DFT results

1. tetragonal ScAg2O4 in I41/a, biaxial ε_∥ = +1%, (001) plane: r²SCAN lattice constant a 5.801 Å, lattice constant c 9.730 Å, density 6.585 g/cm³, mean distance to the nearest neighbour 2.098 Å, shortest distance from O to its first shell of neighbours 2.075 Å, longest distance from O to its first shell of neighbours 2.325 Å
2. tetragonal YCu2AlGa in I4mm, external pressure of 15 GPa: r²SCAN density of states within about 0.2 eV of the Fermi level 0.449 states/eV per atom
3. tetragonal Ta5VSi4 in P4/m: PET-OMat-S (machine-learned potential) (remark: without LO-TO splitting) top optical phonon 469 cm-1
4. trigonal HfZrSe2Te2 in P-3m1, biaxial ε_∥ = +1%, (0001) plane: r²SCAN+D3(BJ) lattice constant a 3.911 Å, lattice constant c 25.82 Å, density 6.631 g/cm³, mean distance to the nearest neighbour 2.754 Å, shortest distance from Te to its first shell of neighbours 2.889 Å, longest distance from Te to its first shell of neighbours 2.915 Å
5. Pb3Si4C2Ge5 in R3m, on the lattice of Sn3Si4C2Ge5: r²SCAN (remark: doubtful: the result may have an error that comes from the set-up or the analysis) mean distance from the Pb site to its first shell of neighbours 2.457 Å
6. trigonal CsTlTaCl6 in P3m1, biaxial ε_∥ = -1.5%, (0001) plane: MACE-MPA-0 (machine-learned potential) (remark: doubtful: it relaxed to a cell whose proportions differ from the given one's by over 8%) energy relative to the unstrained cell 1.722 meV/atom, mean in-plane stress, positive in tension -0.556 GPa
7. orthorhombic HfWTi2Si4 in Pmm2: MS-B86bl density of states within about 0.2 eV of the Fermi level 0.431 states/eV per atom
8. orthorhombic Zr3NiO in Cmcm, -1% [100] uniaxial strain: PBEsol volume 15.6 Å³/atom
9. monoclinic K2NaAg3C6 in C2/m: evGW@r²SCAN theoretical band gap 4.30 eV
10. orthorhombic N3I in Cmc21, external pressure of 4 GPa: LDA hole mass (harmonic mean over directions) 2.206 m_e
11. rhombohedral Mn2Ti3AlS8 in R-3m: r²SCAN density of states within about 0.4 eV of the Fermi level 0.410 states/eV per atom, spin polarisation near the Fermi level -90.54 %, largest spin moment on one atom 4.218 μB
12. Sc2Cu2Al2InSn in Cmmm, +2.25% biaxial strain in the (100) plane: HSE06 (remark: doubtful) energy relative to the unstrained cell 9.915 meV/atom
13. monoclinic RuCo2Ni in Cm, biaxial ε_∥ = +4.5%, (010) plane: PBEsol (remark: doubtful) energy relative to the unstrained cell 55.73 meV/atom
14. Sc2MoS in R-3m: HSE06 lowest optical phonon at the zone centre (negative if imaginary) 127.2 cm⁻¹
15. InTlCl6 in R-3: SOGGA11 static permittivity 17.7
16. orthorhombic V2Al in Cmcm: LDA density of states within about 0.2 eV of the Fermi level 0.898 states/eV per atom
17. tetragonal MgFeCu2N in P4/mmm: r²SCAN density 6.093 g/cm³, mean distance to the nearest neighbour 2.101 Å, lattice constant a 4.008 Å, lattice constant c 3.753 Å, mean distance from the Fe site to its 2 nearest neighbours 1.877 Å
18. Bi2WO6 in C2/m, -1.5% uniaxial strain along [010]: PBEsol volume 13.7 Å³/atom; vs expt.: unstrained Bi2WO6 (C2/m): volume = 14.40 Å³/atom (diffraction)
19. Cs2CdZnF6 in Fm-3m: HSE06 theoretical band gap 5.62 eV
20. hexagonal Fe2Ni7 in P-62m, biaxial ε_∥ = -2.4%, (10-10) plane: PET-OMat-S (machine-learned potential) energy relative to the unstrained cell 15.11 meV/atom, mean in-plane stress, positive in tension -9.619 GPa
21. tetragonal Ti2Co5NiAl4 in I4/mmm, +1% [001] uniaxial strain: r²SCAN density of states within about 0.4 eV of the Fermi level 0.686 states/eV per atom, energy relative to the unstrained cell 0.780 meV/atom, uniaxial stress, positive in tension 1.363 GPa
22. Sr2Pd3MgBi4 in P-4m2: SevenNet-0 (machine-learned potential) lowest optical phonon at the zone centre (negative if imaginary) -32.51 cm⁻¹
23. tetragonal La3GeN2 in I4/mmm: r²SCAN theoretical band gap 0.00 eV
24. trigonal PdRu7Ge4 in P-3m1: HISS theoretical band gap 0.00 eV